Computed values

monoclinic Cu3SbTe4 (space group C2/m, #12) / hybrid DFT (HSE06) / volume 24.0 Å³/atom
tetragonal MgZnCdHgSe4 (space group I-4, #82) / evGW0@r2SCAN / computed smallest direct gap 1.942 eV
tetragonal Pd2AuZn3 (space group P4/mmm, #123) / hybrid DFT (HSE06) / bulk modulus 136 GPa
tetragonal ZrNi2P2 (space group I4/mmm, #139), +1% equibiaxial strain in (100) / HSE12s / lowest optical phonon at the zone centre (negative if imaginary) 143.0 cm⁻¹
rhombohedral Ca2Pd3Sb (space group R-3m, #166) / LDA (VWN) / density of states within about 0.2 eV of the Fermi level 0.482 states/eV per atom
tetragonal Ta2AuZn (space group P4/mmm, #123) / rVV10 / density of states within about 0.2 eV of the Fermi level 0.598 states/eV per atom / mean Fermi velocity 5.204 10⁵ m/s
elpasolite Cs2KScCl6 / WC / volume 31.5 Å³/atom
triclinic CaMgTl2BrCl5 (space group P1, #1), at 4 GPa / DFT (PBEsol) / lattice constant a 6.779 Å / lattice constant b 6.779 Å / lattice constant c 7.111 Å / density 5.025 g/cm³ / mean distance to the nearest neighbour 2.591 Å / shortest distance from Ca to its first shell of neighbours 2.591 Å
La2Ti2O7 (space group C2/m) / hybrid DFT (HSE06) / computed smallest direct gap 5.776 eV; vs expt.: La2Ti2O7 (P21): optical gap 4.05 eV (from a Tauc plot, at an unstated temperature, by diffuse reflectance, on a powder)
orthorhombic ReNi2 (space group Cmcm, #63) / DFT (LDA) / formation energy -0.07 eV/atom
tetragonal WTiPd4 (space group P4/mmm, #123) / DFT (PBEsol) / elastic constant C33 305.8 GPa / elastic constant C44 103.7 GPa / Drude plasma energy (mean over directions) 5.260 eV / Drude plasma energy (in the basal plane) 5.951 eV / Drude plasma energy (along c) 3.490 eV / resistivity times mean free path, ρλ (mean over directions) 8.594 10⁻¹⁶ Ω m²
rhombohedral Bi6O8S (space group R-3, #148) / AM05 / mean electron effective mass 0.41 m_e
tetragonal Zr2Pt2GaSb (space group I-42d, #122), at 4 GPa / DFT (PBEsol) / volume 19.8 Å³/atom
orthorhombic Ni3PtAl4 (space group Pmmm, #47) / HSE12s / volume 12.4 Å³/atom
monoclinic K2GaScO4 (space group P2/m, #10) / DFT (PBEsol) / computed band gap 3.21 eV
tetragonal BeTe (space group P4_2/mnm, #136) / DFT (PBEsol) / lowest optical phonon at the zone centre (negative if imaginary) 21.47 cm⁻¹